GeSi2N4 [Pm] by PBE0 → calculated VBM–CBM gap 6.03 eV
CuPt-ordered InAlP2 [R3m], (11-20) surface, 4.0 Å film by PBE0@PBE → calculated VBM–CBM gap 3.43 eV [experiment: In0.5Al0.5P (zincblende random alloy, F-43m): smallest direct gap = 2.6 eV (film, low-temperature optical absorption)]
3R-molybdenum ditelluride [R3m], isolated sheet, 4 layers by PBE0@PBE → calculated VBM–CBM gap 1.84 eV [experiment: MoTe2 (phase not stated): optical gap = 1.1 eV (monolayer, A-exciton energy)]
magnesium metavanadate (MgV2O6) [C2/m], (010) slab, 6.9 Å film by HSEsol → calculated VBM–CBM gap 4.29 eV